Computed values

ferroelectric LiTaO3 [R3c] was studied in MACE-MPA-0 (machine-learned potential) (remark: without LO-TO splitting), where its highest optical phonon frequency at Γ equals 894 1/cm. KO6ScTi2 [Pmm2] was studied in SevenNet-l3i5 (machine-learned potential) (remark: without LO-TO splitting), where its highest optical phonon frequency at Γ equals 763 1/cm. La2Pd4Ga3Al3 [P6/mmm] was studied in PET-OMat-S (machine-learned potential) (remark: without LO-TO splitting), where its highest optical phonon frequency at Γ equals 394 1/cm. ordered GaP0.5As0.5 [P-4m2] (using the In2PAs cell parameters) was studied in PBE (remark: without LO-TO splitting), where its highest optical phonon frequency at Γ equals 238 1/cm. CSi6Sn [R3m] was studied in PET-MAD-S 1.6 (machine-learned potential) (remark: without LO-TO splitting), where its highest optical phonon frequency at Γ equals 571 1/cm. Within PET-OMAD-S (machine-learned potential), B2Co3Zr [P6/mmm] (+2% [11-20] uniaxial strain, lateral dimensions fixed) (remark: without LO-TO splitting) is found to have a highest optical phonon frequency at Γ of 639 1/cm. Cl2N2Pb2Si [C2/m] was studied in PBE (remark: without LO-TO splitting), where its highest optical phonon frequency at Γ equals 1044 1/cm. Measurements on SiO2 (P3221) find a highest zone-centre phonon of 1157 cm⁻¹ (1.5 K, infrared reflectivity fit). Within PBEsol, low quartz (silica) (remark: without LO-TO splitting) is found to have a highest optical phonon frequency at Γ of 1140 1/cm. YCd [Pm-3m] (on the lattice of YZn) was studied in r²SCAN (remark: without LO-TO splitting), where its highest optical phonon frequency at Γ equals 164 1/cm. C2LuNb [R-3m] was studied in PET-OMat-S (machine-learned potential) (remark: without LO-TO splitting), where its highest optical phonon frequency at Γ equals 657 1/cm. Al2IrRh [P4/mmm] ((001) biaxial strain, ε = +2%) was studied in PBEsol (remark: without LO-TO splitting), where its highest optical phonon frequency at Γ equals 413 1/cm. N4Ru3Zr [C2/m] was studied in PET-MAD-S 1.6 (machine-learned potential) (remark: without LO-TO splitting), where its highest optical phonon frequency at Γ equals 634 1/cm.